| Crystal | Symmetry | Case | Theory | Remark | Calculated bandgap energy [eV] | experimental value |
|---|---|---|---|---|---|---|
| Mn3Hg3Se4Te2 | #156 | - | HSE06 | not the ground state | 0.00 | - |
| Mg2Cd3SSe4 | R3m | +1.5% biaxial strain in the (0001) plane, other dimensions held | r2SCAN+D3(BJ) | - | 1.56 | - |
| GaAgV | #129 | - | r2SCAN | - | 0.00 | - |
| AlIn2NSb2 | #156 | at 4 GPa | HSE06 | - | 0.00 | - |
| Cd4SSeTe2 | #111 | [001]–[100] shear strain: +6.75% | PBEsol | - | 0.31 | - |
| BiGa2Sr | #123 | - | HSE06 | - | 0.00 | - |
| Sn2HfS3Se3 | #156 | - | GW (G₀W₀@PBEsol) | - | 1.31 | - |
| Al6GaBN8 | #115 | -1% (001) biaxial strain | HSE06 | - | 4.49 | - |
| AlGa2PAs2 | #156 | -0.75% (0001) biaxial strain | mBJ | - | 1.94 | - |
| HgMgO2 | #166 | - | evGW0@r2SCAN | - | 3.33 | - |
| Ti2Hf2GeSi | #99 | - | HSE06 | - | 0.00 | - |
| PtZr2S4Se2 | #156 | - | HSE06+D3(BJ) | - | 0.96 | - |
| MoW4C5 | #187 | - | PBEsol+DMFT | - | 0.00 | - |
| Ta2CrMn2Co | C2/m | - | HSE06 | - | 0.00 | - |
| scheelite-type calcium molybdenum oxide | #88 | - | HSE06 | - | 4.86 | band gap 3.79 eV (tetragonal scheelite, powder, UV-vis diffuse reflectance) |
| Rb3ClBr2 | #164 | same cell size and shape as Cs3ClBr2 | HSE06 | - | 5.10 | - |
| Zn3Mg3GeO8 | #12 | - | LDA | - | 2.00 | - |
| CdPb3Te4 | #47 | -2% (001) biaxial strain | HSE06 | - | 0.00 | - |
| ScCuRhSi2 | I-4m2 | - | r2SCAN | - | 0.00 | - |
| SnInSb | #186 | +2.4% strain applied along the [0001] axis | HSE06 | - | 0.00 | - |
| Mg3BaSe4 | #221 | - | GLLB-SC | - | 2.25 | - |
| In2GaAsBi2 | I-4m2 | - | HSE06 | - | 0.00 | - |
| Pd5TiSi4 | #123 | - | LDA | - | 0.00 | - |
| manganese(II) selenide | #36 | - | HSE06 | - | 3.19 | MnSe (NaCl type, Fm-3m): band gap 2.5 eV |
| Sr3SeTe2 | #164 | - | HSE06 | - | 2.52 | - |
| SnZr2Pb3O9 | #156 | - | AM05 | - | 3.06 | - |
| Ga3NiY3Si2 | #189 | - | HSE06 | - | 0.00 | - |
| ZnBeTe2 | #115 | -0.75% strain applied along the [001] axis | HSE06 | - | 2.60 | - |
| CsBrF2 | #166 | -0.75% (0001) biaxial strain | RS-DDH | - | 6.72 | - |
| ZnRh | #221 | same cell size and shape as RhAl | PBEsol+DMFT | - | 0.00 | - |
| Ba2V3O9 | P21 | +1.5% uniaxial strain along [001] | HSEsol | - | 2.63 | - |
| Al2PSb | #156 | at 1 GPa | r2SCAN | - | 0.74 | - |